First-principles data

With r2SCAN+rVV10 and r2SCAN, we obtain for Ag2TeSeS2 (#9) a frequency of the strongest Raman-active phonon of 334 cm⁻¹, an area percentage of the strongest Raman peak of 26, a scattering efficiency of the most intense Raman band of 26000 ×10⁻⁹ per cm per sr, a spectrally integrated Raman efficiency (all bands) of 100000 ×10⁻⁹ per cm per sr and an average electronic dielectric constant of 9.76.
Calculations on Ag2HgSnTe2S2 (#42) with r2SCAN+rVV10 (remark: has imaginary modes; may be too low, without LO-TO splitting) yield an ω_max of 313 cm⁻¹.
Calculations on SnSiP3 (#62) with r2SCAN + spin-orbit coupling (remark: The undoped crystal's own electrons and holes change the coefficient by 10 μV/K or more up to 10²¹ per cm³ at 300 K, up to 10²¹ at 600 K and up to 10²¹ at 900 K, and the second set's often at heavier doping and lower temperature too. Those values, of which some even have their sign reversed, hang on the overlap, and on giving electrons and holes the same relaxation time. r2SCAN can close a real gap. HSE06 gives these bands no gap) yield an a-axis Seebeck coefficient αa (undoped, T = 300 K) of 8 μV K⁻¹, an a-axis Seebeck coefficient αa (undoped, T = 600 K) of 12 μV K⁻¹, an a-axis Seebeck coefficient αa (undoped, T = 900 K) of 16 μV K⁻¹, an undoped b-axis Seebeck coefficient at 300 K of -7 μV K⁻¹, an undoped b-axis Seebeck coefficient at 600 K of -13 μV K⁻¹ and an undoped b-axis Seebeck coefficient at 900 K of -18 μV K⁻¹.
Calculations on CaIrO3 (Cmcm) with r²SCAN yield an rms vibrational amplitude of calcium along a single axis at T = 0 K of 0.046 Å, an rms vibrational amplitude of iridium along a single axis at T = 0 K of 0.025 Å and an rms vibrational amplitude of oxygen along a single axis at T = 0 K of 0.052 Å.
Calculations on SrCa3Si2 (#26) (at 600 K) with r²SCAN yield a frequency ω at which the normalized cumulative κL of 100 nm grains reaches 50% of 54 cm⁻¹ and a frequency ω at which the normalized cumulative κL of 100 nm grains reaches 90% of 185 cm⁻¹.
With r²SCAN, we obtain for SrAg2SiSeS3 (#1) a frequency of the strongest Raman-active phonon of 338 cm⁻¹, an area percentage of the strongest Raman peak of 29, a scattering efficiency of the most intense Raman band of 880 ×10⁻⁹ per cm per sr, a spectrally integrated Raman efficiency (all bands) of 3000 ×10⁻⁹ per cm per sr and an average electronic dielectric constant of 5.96.
Calculations on p-type conduction in CsSnF3 (#62) with r2SCAN + spin-orbit coupling yield a peak thermoelectric power factor per relaxation time at 300 K of 10 ×10¹⁰ W/(m K² s), a peak thermoelectric power factor per relaxation time at 600 K of 21 ×10¹⁰ W/(m K² s) and a peak thermoelectric power factor per relaxation time at 900 K of 29 ×10¹⁰ W/(m K² s).
With r²SCAN, we obtain for CaZnPF (P4/nmm) (at 300 K) a κL along a in a single 100 nm grain of 4.6 W m⁻¹ K⁻¹, a lattice thermal conductivity κL of an individual 100 nm crystallite along the b axis of 4.6 W m⁻¹ K⁻¹ and a c-axis lattice thermal conductivity of a single 100 nm grain of 1.7 W m⁻¹ K⁻¹.
With r²SCAN, we obtain for Cu2ZnF8 (#14) (at 300 K) a median heat-carrier speed in the most thermally conductive direction of 1.7 km s⁻¹ and a median phonon lifetime (heat-carrying modes, κ_max direction) of 5.8 ps.
Calculations on TiBr2 (#164) with r2SCAN+U+rVV10 yield a phonon free energy at 50 K of 25 meV atom⁻¹, a phonon free energy at 100 K of 20 meV atom⁻¹, a phonon free energy at 200 K of -4 meV atom⁻¹, a phonon free energy at 298 K of -38 meV atom⁻¹, a phonon free energy at 600 K of -188 meV atom⁻¹ and a phonon free energy at 1000 K of -447 meV atom⁻¹.
Calculations on Ag3NbS4 (P-43m) with r2SCAN + spin-orbit coupling yield a thermopower S (undoped, T = 900 K) of 536 μV K⁻¹.
With r²SCAN, we obtain for Rb2Ca2Si3O9 (#7) a conduction-band Fröhlich electron–phonon coupling constant of 3.46, an e⁻ polaron binding energy of 162 meV, a m*_pol (electron) of 1.1 m_0 and a ⟨ħω_LO⟩ of 45 meV.
Calculations on Gd2ZrO5 (Cmcm) (at 600 K) with r²SCAN yield a κL along a in a single 100 nm grain of 3.8 W m⁻¹ K⁻¹, a lattice thermal conductivity κL of an individual 100 nm crystallite along the b axis of 2.4 W m⁻¹ K⁻¹ and a c-axis lattice thermal conductivity of a single 100 nm grain of 3.6 W m⁻¹ K⁻¹.
Calculations on CuNb3O8 (#14) with r²SCAN yield an atomic volume of 11.6 Å^3/atom. In experiments on CuNb3O8 (P21/c), the volume is 11.67 Å³/atom (diffraction).
Calculations on PbRe2O8 (P31m) with r²SCAN yield a high-frequency relative permittivity of 3.64, an ε_ion of 9.66, an optical refractive index of 1.91, a birefringence Δn of 0.105, a reflectivity below the band gap of 0.098 and an optical polarizability of 19.4 Å³ per formula unit.
Calculations on Sm2MnTiO6 (#14) (at 600 K) with r2SCAN+U yield a κL along a in a single 100 nm grain of 1.9 W m⁻¹ K⁻¹, a lattice thermal conductivity κL of an individual 100 nm crystallite along the b axis of 1.8 W m⁻¹ K⁻¹ and a c-axis lattice thermal conductivity of a single 100 nm grain of 1.8 W m⁻¹ K⁻¹.
Calculations on In2Se5 (#9) with r2SCAN+rVV10 and r2SCAN yield a frequency of the strongest Raman-active phonon of 229 cm⁻¹, an area percentage of the strongest Raman peak of 17, a scattering efficiency of the most intense Raman band of 5400 ×10⁻⁹ per cm per sr, a spectrally integrated Raman efficiency (all bands) of 32000 ×10⁻⁹ per cm per sr and an average electronic dielectric constant of 7.71.
Calculations on LaAlTeO6 (P-31c) (at 300 K) with r²SCAN yield a κL along a in a single 100 nm grain of 6.0 W m⁻¹ K⁻¹, a lattice thermal conductivity κL of an individual 100 nm crystallite along the b axis of 6.0 W m⁻¹ K⁻¹ and a c-axis lattice thermal conductivity of a single 100 nm grain of 4.3 W m⁻¹ K⁻¹.
Calculations on PtGaTaO6 (P42nm) with r²SCAN (remark: signs depend on the cell's orientation) yield a SHG coefficient d31 of -6.91 pm/V and a SHG coefficient d33 of -0.39 pm/V.
With r²SCAN, we obtain for AuGaS2 (#9) (remark: signs depend on the cell's orientation) an electro-optic tensor element r13 of 2.59 pm/V, an electro-optic tensor element r23 of -2.21 pm/V, an electro-optic tensor element r42 of -2.03 pm/V, an electro-optic tensor element r51 of 1.80 pm/V, an electro-optic tensor element r21 of -1.39 pm/V and an electro-optic tensor element r53 of -0.70 pm/V.
Calculations on the inner-shell 3d5/2 electrons of Se atoms in Zn8Se7S (#216) with HSE06 yield a BE relative to the VBM of 52.53 eV.
Calculations on ZnNiFe4O8 (#160) with r2SCAN+U and HSE06 yield a strongest infrared line wavenumber of 338 cm⁻¹, an infrared intensity IIR of the strongest IR-active phonon of 2676 km/mol, a total integrated IR intensity of 10812 km/mol and a maximum polar LO phonon wavenumber of 684 cm⁻¹.
Calculations on MgCo3MnO8 (#5) with r2SCAN+U yield an average self-force constant of Mg of 123 N/m, an average self-force constant of Co of 534 N/m, an average self-force constant of Mn of 459 N/m and an average self-force constant of O of 264 N/m.
Calculations on Ag2GaS3 (#9) (at 300 K) with r²SCAN yield a median phonon mean free path for heat conduction of 45 nm, a median heat-carrier speed of 1.7 km s⁻¹ and a median relaxation time of heat-carrying phonons of 21 ps.
Calculations on BaRh(PO4)2 (C2/m) (at 600 K) with r²SCAN yield a median heat-carrier speed in the most thermally conductive direction of 1.9 km s⁻¹ and a median phonon lifetime (heat-carrying modes, κ_max direction) of 0.48 ps.
Calculations on Cu2InGaS4 (#82) with r²SCAN yield a frequency of the strongest Raman-active phonon of 299 cm⁻¹, an area percentage of the strongest Raman peak of 68, a scattering efficiency of the most intense Raman band of 14000 ×10⁻⁹ per cm per sr, a spectrally integrated Raman efficiency (all bands) of 21000 ×10⁻⁹ per cm per sr and an average electronic dielectric constant of 7.88.
With HSE06 + spin-orbit coupling, we obtain for electrons in TeO2 (C2/c) a thermopower at 600 K for a doping level of 1e+18 cm⁻³ of -581 μV K⁻¹, a thermopower at 600 K for a doping level of 1e+19 cm⁻³ of -384 μV K⁻¹, a thermopower at 600 K for a doping level of 1e+20 cm⁻³ of -199 μV K⁻¹ and a thermopower at 600 K for a doping level of 1e+21 cm⁻³ of -79 μV K⁻¹.
Calculations on CrTiF5 (#12) with r2SCAN+U and HSE06 (remark: has imaginary modes) yield a high-frequency relative permittivity of 2.29, an ε_ion of 3.18, an optical refractive index of 1.51, a birefringence Δn of 0.052, a reflectivity below the band gap of 0.042 and an optical polarizability of 7.25 Å³ per formula unit.
With r2SCAN+rVV10, we obtain for Sc2GeSe4 (#227) an atomic volume of 25.4 Å^3/atom.
Calculations on electrons in Ba4InSbO8 (Cmmm) with r2SCAN + spin-orbit coupling yield a peak thermoelectric power factor per relaxation time at 300 K of 2.6 ×10¹⁰ W/(m K² s), a peak thermoelectric power factor per relaxation time at 600 K of 7.2 ×10¹⁰ W/(m K² s) and a peak thermoelectric power factor per relaxation time at 900 K of 13 ×10¹⁰ W/(m K² s).
Calculations on p-type conduction in Lu2Ta2O7 (#227) with r2SCAN + spin-orbit coupling (remark: The undoped crystal's own electrons and holes change the coefficient by 10 μV/K or more up to 10²⁰ per cm³ at 300 K, up to 10²¹ at 600 K and up to 10²¹ at 900 K, and the second set's often at heavier doping and lower temperature too. Those values hang on the overlap, and on giving electrons and holes the same relaxation time. r2SCAN can close a real gap. HSE06 gives these bands no gap) yield a thermopower at 600 K for a doping level of 1e+18 cm⁻³ of 10 μV K⁻¹, a thermopower at 600 K for a doping level of 1e+19 cm⁻³ of 10 μV K⁻¹, a thermopower at 600 K for a doping level of 1e+20 cm⁻³ of 14 μV K⁻¹ and a thermopower at 600 K for a doping level of 1e+21 cm⁻³ of 32 μV K⁻¹.
Calculations on mobile electrons in LaY7O12 (#15) with HSE06 + spin-orbit coupling yield a thermopower at 600 K for a doping level of 1e+18 cm⁻³ of -514 μV K⁻¹, a thermopower at 600 K for a doping level of 1e+19 cm⁻³ of -318 μV K⁻¹, a thermopower at 600 K for a doping level of 1e+20 cm⁻³ of -143 μV K⁻¹ and a thermopower at 600 K for a doping level of 1e+21 cm⁻³ of -42 μV K⁻¹.